Simulation summary

Compound & System & Method & Result & measured \\
\hline
M'-type LuTaO$_4$ & uniaxial [010] strain of +2% & DFT-PBEsol & cell parameter a 5.038 Å; lattice parameter b 5.493 Å; c 5.209 Å; crystal density 9.727 g/cm^3; average nearest-neighbor distance 1.970 Å; shortest Lu–neighbor distance in the first coordination shell 2.221 Å & LuTaO4 (M'-type fergusonite, P2/a, P2/c): a = 5.237, b = 5.424, c = 5.058 Å (ceramic, P2/a setting, powder XRD, on the paper's own axes); unstrained LuTaO4 (phase not stated): density 9.75 g/cm³ \\
14H-SiC & - & DFT-PBEsol & cell parameter a 3.081 Å; c 35.26 Å; crystal density 3.216 g/cm^3; average nearest-neighbor distance 1.886 Å; d$_{min}$(Si–any atom) 1.886 Å & a = 3.08, c = 35.277 Å (diffraction); SiC (4H, P63mc): density 3.235 g/cm³ \\